SnCdTe2 in R3m by GGA-PBEsol => hole eff. mass (directional harmonic avg.) 0.358 m_0
Fe2P2N3Br3 in P1 by DFT-LDA => maximum local spin moment 3.014 μ_B
Au2CdGeSe4 in Amm2 by r²SCAN => mean density of states in a window of roughly ±0.2 eV centred on EF 0.386 states/eV per atom
Ni3CaSi2 in P6/mmm by BLYP => mean density of states in a window of roughly ±0.2 eV centred on EF 0.656 states/eV per atom, G_VRH 61.85 GPa, Hill Young's modulus EH 158.0 GPa, single-crystal elastic constant C11 171.1 GPa, single-crystal elastic constant C12 62.35 GPa, single-crystal elastic constant C13 92.62 GPa
rhombohedral perovskite NbKO3, +2% equibiaxial strain in (10-10) by GGA-PBEsol => total (electronic + ionic) dielectric constant 54.8; vs measured: unstrained NbKO3 (perovskite, Amm2): static permittivity 700 (298 K)
TaNa3F8 in C2/c by HSE => calculated energy band gap 6.66 eV
LaClAt2 in R3m, +1% equibiaxial strain in (0001) by N12-SX => me* 0.71 m_0
C16H10O4S10 in P-1, under an applied pressure of 1 GPa by rVV10 (remark: without LO-TO splitting) => top zone-centre optical mode 3106 1/cm
TaHfO4 in P4/nmm, under an applied pressure of 10 GPa by r²SCAN => unit-cell parameter a 3.515 Å, c-axis length 9.832 Å, ρ 11.57 g/cm3, mean distance to the closest neighbouring atom 2.140 Å, shortest O–X distance (X in the first shell) 2.135 Å, longest center-to-vertex distance in the O coordination polyhedron 2.492 Å
Zn3Mg3Se2Te4 in P3m1 by MACE-MPA-0 (machine-learned potential) => lowest zone-centre optic mode frequency (negative when imaginary) 24.80 1/cm
NbP6O12 in R-3 by GGA-PBEsol => calculated energy band gap 0.00 eV
Mg4LaGe3 in P4/mmm by r²SCAN => single-crystal elastic constant C44 26.45 GPa, νH 0.261, longitudinal sound velocity vl (polycrystalline) 4.994 km/s, polycrystalline shear wave velocity 2.841 km/s, θD from elastic constants 335.6 K
InAuNiPd in Pmmm by vdW-DF2 => cell volume per atom 17.9 Å^3/atom
ZnTe in P6422, -3.6% biaxial strain in the (11-20) plane, other dimensions held by GW (G0W0 from r2SCAN) => calculated smallest direct gap 1.645 eV; vs measured: unstrained ZnTe (F-43m): band gap 2.26 eV (298 K)
C13H6Cl2N3O2 in P2_1/c, -4.5% equibiaxial strain in (001) by r2SCAN+rVV10 => cell volume per atom 11.0 Å^3/atom; vs measured: unstrained C13H6Cl2N3O2 (P21/c): volume 12.42 Å³/atom (293 K, diffraction)
BiAgAu4 in C2/m by MS1 (remark: doubtful: it includes the strain energy of another functional's geometry) => enthalpy of formation 0.04 eV/atom
PdSiSe3 in C2/m by rev-vdW-DF2 => cell volume per atom 23.9 Å^3/atom
C12H12Te4 in C2/m, at 4.5 GPa by r2SCAN+D3(BJ) => cell volume per atom 11.0 Å^3/atom
Ni3PtLa2 in R-3m by vdW-DF-cx => calculated energy band gap 0.00 eV
Al2Rh in I4/mmm by mTASK => mean density of states in a window of roughly ±0.2 eV centred on EF 0.236 states/eV per atom, average band velocity magnitude at EF 7.137 10⁵ m/s
Ca4CdPb2 in R-3m by GGA-PBEsol (remark: without LO-TO splitting) => top zone-centre optical mode 172 1/cm
orthorhombic SiS2 in Ibam by WC => strong-absorption onset (α = 10 μm⁻¹) 4.166 eV, reflectivity at 589 nm 14.82 %, refractive index at 589 nm 2.252, optical constant k at λ = 589 nm 0.000, refractive index at 193 nm 2.979, optical constant k at λ = 193 nm 1.138
Co13Fe3 in Amm2 by MEAM (force field) => lowest zone-centre optic mode frequency (negative when imaginary) 107.3 1/cm
HfTiNb2Se2Te6 in P1 by HISS => calculated energy band gap 0.00 eV
CuAg3Co3Ir in P-4m2 by GGA-PBEsol => enthalpy of formation 0.41 eV/atom
Al3Ga2PAs4 in Imm2, same cell size and shape as In2Al3PAs4 by GGA-PBEsol => me* 0.06 m_0
Pb2CdSSe2 in I4mm, +1.6% biaxial strain in the (001) plane, other dimensions held by HSE => calculated smallest direct gap 1.478 eV
Ga2In4P5As in P3m1 by HSE => unit-cell parameter a 4.094 Å, c-axis length 20.15 Å, ρ 4.703 g/cm3, mean distance to the closest neighbouring atom 2.480 Å, shortest Ga–X distance (X in the first shell) 2.365 Å, longest center-to-vertex distance in the Ga coordination polyhedron 2.469 Å
Ti4C3As in R-3m by PET-OMAD-S (machine-learned potential) => single-crystal elastic constant C44 78.53 GPa, νH 0.295, longitudinal sound velocity vl (polycrystalline) 7.506 km/s, polycrystalline shear wave velocity 4.048 km/s, θD from elastic constants 595.6 K
Zn2MoTi2Zr in Cmmm, +3% uniaxial strain parallel to [001] by r²SCAN => unit-cell parameter a 4.449 Å, lattice constant b 13.21 Å, c-axis length 3.396 Å, ρ 6.882 g/cm3, mean distance to the closest neighbouring atom 2.749 Å, shortest Zr–X distance (X in the first shell) 2.799 Å
MnO3Cl in Cmc2_1, under an applied pressure of 6 GPa by mBEEF => calculated smallest direct gap 1.920 eV
Cr7Ge in Pm-3, -1% biaxial strain in the (111) plane by r²SCAN (remark: doubtful) => mean distance to the closest neighbouring atom 2.297 Å, shortest Cr–X distance (X in the first shell) 2.225 Å